| compound | symmetry | system | expt. | method | volume [Å³/atom] |
|---|---|---|---|---|---|
| AlB$_{2}$P$_{3}$ | No. 156 | - | - | LDA | 14 |
| B4 ZnO | - | - | volume = 11.90 Å³/atom (293 K, diffraction) | HSE06 | 12 |
| Sc$_{2}$SiO$_{5}$ | No. 36 | - | - | PBEsol | 11 |
| SrSnS$_{2}$ (strontium tin sulfide) | No. 166 | - | - | PET-OMat-S (machine-learned potential) | 27 |
| Ta4Nb2Mo5W | I4/mmm | - | - | r2SCAN | 17 |
| La-Rh-Ag compound La$_{2}$Rh$_{2}$Ag | No. 10 | - | - | r2SCAN | 24 |
| Ga3AlP2As2 | Pmm2 | at 0.5 GPa | - | AM05 | 21 |
| Sr-Ca-Au-Cu compound SrCaAuCu | No. 38 | - | - | PBEsol | 26 |
| GeSi$_{3}$C$_{4}$ | No. 115 | uniaxial strain ∥ [001]: -1.5% | - | GFN1-xTB (tight binding) | 11 |
| alpha-SnSe | - | uniaxial strain ∥ [100]: -1.6% | unstrained SnSe (Fm-3m): volume = 27.27 Å³/atom (diffraction) | rVV10 | 29 |
| MgCd$_{3}$Hg$_{2}$Se$_{2}$Te$_{4}$ | No. 1 | - | - | LDA | 31 |
| AgCu$_{2}$PS$_{4}$ | No. 31 | - | - | PBEsol | 18 |